DFT results

| Formula | Space group | Case | Functional | Remark | Result | observed |
|---|---|---|---|---|---|---|
| ZrMoCN | No. 123 | - | DFT (PBEsol) | - | cell volume per atom 11.0 Å³ per atom | - |
| PbSnSbBi | R3m | at 1.5 GPa | DFT (PBE) | - | electronic DOS in a window of about ±0.2 eV centered on the Fermi energy 0.582 states/eV per atom | - |
| Heusler SnFe2Ti | - | -1% isotropic strain within the (001) plane | DFT (PBEsol) | - | mass density 8.848 g cm⁻³; mean NN distance 2.569 angstrom; shortest Sn–X distance (X in the first shell) 2.569 angstrom; longest Sn–X distance (X = first-shell neighbor) 2.569 angstrom; (001) out-of-plane strain 0.750 % | - |
| WC-type TaN | - | - | vdW-DF-cx | without LO-TO splitting | highest Γ-point phonon frequency 557 1/cm | - |
| ZrO2 | No. 62 | - | MACE-MPA-0 (machine-learned potential) | - | energy relative to the C2/m phase 73.27 meV per atom | - |
| ZnCdSe2 | No. 156 | - | DFT (PBEsol) | - | B0 57 GPa | - |
| forsterite (Mg2SiO4) | No. 62 | - | SevenNet-l3i5 (machine-learned potential) | - | cell volume per atom 10.7 Å³ per atom | volume = 10.34 Å³/atom (diffraction) |
| GaAlPSb | Pmm2 | on the lattice of GaAlAsSb | HSE06 hybrid DFT | doubtful: the step to a band edge, which was taken from another method's bands, may not hold here | computed minimum direct energy gap 0.970 eV | - |